## chalcopyrite ZnGeAs2 in I-42d
DFT-LDA results
computed min. direct gap: 0.21 eV
expt.: band gap = 1.15 eV (chalcopyrite, at Γ)

## GGG garnet
B3LYP results
computed min. direct gap: 5.32 eV
expt.: band gap = 5.7 eV (garnet, 298 K)

## rubidium indium sulfide RbInS2 in C2/c, r2SCAN+rVV10 optimized structure
B3LYP results
computed min. direct gap: 3.55 eV

## paraelectric SbSI in Pnma, on the r2SCAN+rVV10 structure
QSGW results
computed min. direct gap: 2.83 eV
expt.: smallest direct gap = 1.88 eV (paraelectric, along c, 298 K, E parallel to c, absorption edge)

## cooperite (platinum monosulfide), geometry: r2SCAN
HISS results
computed min. direct gap: 2.60 eV
expt.: optical gap = 0.8 eV (300 K, direct)

## monoclinic copper germanium sulphide in Cc
OFR2 results
computed min. direct gap: 0.24 eV
expt.: band gap = 1.65 eV (powder, 295 K, quantum-efficiency edge)

## jeppeite (potassium hexatitanate) in C2/m
r2SCAN meta-GGA results
computed min. direct gap: 3.35 eV
expt.: band gap = 3.5 eV (powder)

## K2Sn2S5 in C2/c
vdW-DF-cx results
computed min. direct gap: 1.72 eV

## vacancy-ordered double perovskite Rb2TeBr6 in Fm-3m, on the r2SCAN+rVV10 structure
LC-ωPBE results
computed min. direct gap: 6.91 eV

## cubic BAs in F-43m, on the r2SCAN structure
r2SCAN0 results
computed min. direct gap: 4.82 eV
expt.: smallest direct gap = 4.12 eV (298 K, ellipsometry)

## zinc indium telluride in I-4, r2SCAN+rVV10 optimized structure
evGW0 results
computed min. direct gap: 2.03 eV
expt.: smallest direct gap = 1.87 eV (reflectivity)

## paramelaconite (Cu4O3)
HSE06 hybrid DFT results
computed min. direct gap: 2.49 eV
expt.: Cu4O3 (paramelaconite, I41/amd): smallest direct gap = 1.37 eV (film, 300 K, UV-Vis-NIR transmission and reflectance)

## indium aluminum phosphide InAlP2 in I-42d, geometry: r2SCAN
r2SCAN with spin-orbit coupling results
computed min. direct gap: 1.98 eV
expt.: Al0.5In0.5P (alloy, F-43m): smallest direct gap = 2.61 eV (film, 6e+17 carriers per cm³, p-type cladding layer in laser structure, photoreflectance)

## scheelite-type calcium molybdenum oxide
vdW-DF3-opt2 results
computed min. direct gap: 3.31 eV
expt.: band gap = 4.5 eV (tetragonal scheelite, single crystal, optical absorption)

## cesium gadolinium mercury selenide CsGdHgSe3 in Cmcm
r2SCAN meta-GGA results
computed min. direct gap: 1.87 eV
expt.: band gap = 2.53 eV (orthorhombic, single crystal, (001) face)

## trinickel diborate in Pnnm
r2SCAN0 results
computed min. direct gap: 6.90 eV